At the r²SCAN level, MoCr5AlGa (Pmm2, no. 25) (1:1 superlattice) shows a volume of 12.4 Å³ per atom. According to LDA, PbCdSTe (R3m, no. 160) has a volume of 30.3 Å³ per atom. According to HSE06+D3, TiCl2I2 (Cmmm, no. 65) has a volume of 31.4 Å³ per atom. According to PBEsol, Ca2Pb2AsP (P4mm, no. 99) has a volume of 27.3 Å³ per atom. At the PET-OMat-S (machine-learned potential) level, FeRuSi4 (Pmma, no. 51) (2:2 superlattice) shows a volume of 13.6 Å³ per atom. According to PET-OMAD-S (machine-learned potential), TiVB2 (C2/m, no. 12) (2:2 superlattice) has a volume of 9.6 Å³ per atom. At the WC level, AlB2-type MgB2 (P6/mmm, no. 191) shows a volume of 9.5 Å³ per atom. In experiments on it, the volume is 9.68 Å³/atom (diffraction). At the r²SCAN level, Sr2CaNBi (P4/mmm) shows a volume of 26.9 Å³ per atom. According to PBEsol+D3(BJ), Cd2SeS (P3m1) (1 + 1 superlattice) has a volume of 25.5 Å³ per atom. According to r2SCAN+D3(BJ), NbSe2 (R-3m, no. 166) has a volume of 22.3 Å³ per atom. When NbSe2 (P-6m2) is measured, the volume is 21.56 Å³/atom (diffraction). According to MACE-MPA-0 (machine-learned potential), BiInO3 (P63/mmc) has a volume of 15.6 Å³ per atom. Measurements on BiInO3 (Pna21) find a volume of 13.99 Å³/atom (diffraction). At the PET-MAD-S 1.6 (machine-learned potential) level, Nb2AgRuIr2Cu2 (Pmmm, no. 47) (1:1 superlattice) shows a volume of 14.7 Å³ per atom. At the PBEsol level, Pt6SnPb (R-3m, no. 166) (2:2 superlattice) shows a volume of 16.5 Å³ per atom. According to r²SCAN, CaMgSn2O6 (C2/m) (2 + 2 superlattice) has a volume of 11.5 Å³ per atom. According to PBEsol, LuScSe4 (P4/nmm) (4 + 4 superlattice) has a volume of 20.5 Å³ per atom. According to MS0, Cr6CoRh (Pm-3, no. 200) (1:1 superlattice) (remark: doubtful) has a volume of 11.9 Å³ per atom. At the PBEsol level, CaO shows a volume of 13.5 Å³ per atom. Experiment gives CaO (Fm-3m) a volume of 13.95 Å³/atom (298 K, diffraction). At the r2SCAN+rVV10 level, TaMoVCrC2 (Pm, no. 6) (2:2 superlattice) shows a volume of 11.6 Å³ per atom. At the PBEsol level, TiCo2AsP (P3m1, no. 156) (3:3 superlattice) shows a volume of 13.4 Å³ per atom. According to PET-OMAD-S (machine-learned potential), TaPd5 (C2/m, no. 12) has a volume of 14.8 Å³ per atom. According to PBEsol, ZnSbP (R3m, no. 160) has a volume of 19.9 Å³ per atom. According to PBEsol, MnCoPtGa (F-43m, no. 216) has a volume of 13.0 Å³ per atom. According to r²SCAN, MgLuAu2Zn2 (P-3m1, no. 164) has a volume of 18.3 Å³ per atom. According to PBEsol, InSb2 (P6/mmm, no. 191) has a volume of 26.9 Å³ per atom.